BaZn2Sb2 (Pnma): theory against experiment

### Lattice thermal conductivity at 300 K
| source | value | notes |
|---|---|---|
| r2SCAN+rVV10 | 1.5 W/(m K) | calculated |
| lab | 1.6 W/(m K) | thermal conductivity, 295 K, less the electrons' part, room-temperature lattice thermal conductivity |